Computed values

- C4F12O5Sb2 in C2/c, at 3 GPa: vdW-DF3-opt1 volume 11.8 Å³ per atom; vs experimental value: C4F12O5Sb2 (C2/c) at ambient pressure: volume 14.76 Å³/atom (diffraction)
- C6H5IN2 in P-1: PET-MAD-S 1.6+D3(BJ) (machine-learned potential) B0 12 GPa
- Ag2NiSn intermetallic in P4/nmm: PBEsol density of states N(E) averaged over approximately EF ± 0.2 eV 0.457 states/eV per atom, VRH shear modulus G 31.00 GPa, Young's modulus (Voigt–Reuss–Hill average) 85.59 GPa, C11 165.6 GPa, C12 87.93 GPa, C13 109.9 GPa
- MoRu3NiSi7 (molybdenum ruthenium nickel silicide) in Pmm2: r2SCAN density of states N(E) averaged over approximately EF ± 0.4 eV 0.430 states/eV per atom
- MgGeAl2In2S8 in Cm: MACE-MPA-0 (machine-learned potential) formation energy per atom -0.76 eV per atom
- YZnSn in P63/mmc, +1% biaxial strain in the (0001) plane, other dimensions held: PBEsol density of states N(E) averaged over approximately EF ± 0.2 eV 0.468 states/eV per atom, E_strain 2.769 meV/atom, average in-plane stress (tensile positive) 1.866 GPa
- YHBrI in P-3m1: PET-MAD-S 1.6+D3(BJ) (machine-learned potential) volume 24.2 Å³ per atom
- In3GaP4 (indium gallium phosphide) in I-42m: r2SCAN0 calculated lowest direct bandgap 2.484 eV; vs experimental value: In0.75Ga0.25P (P63mc): band gap 1.6 eV (nanostructure, 10 K, photoluminescence assigned to band-to-band emission)
- Nb2TaIrO8 (niobium tantalum iridium oxide) in Imm2: MS1 volume 11.6 Å³ per atom
- TaTiW2 intermetallic in Fm-3m: HSE06 calculated E_gap 0.00 eV
- BaAg2CuF8 in I-4, at 15 GPa: HSE06 max. atomic spin moment ms 0.794 μB
- Li3TaO4 (lithium tantalum oxide) in P-421m: SCAN+rVV10 energy difference ΔE with respect to the Pmn21 ordered configuration 46.60 meV/atom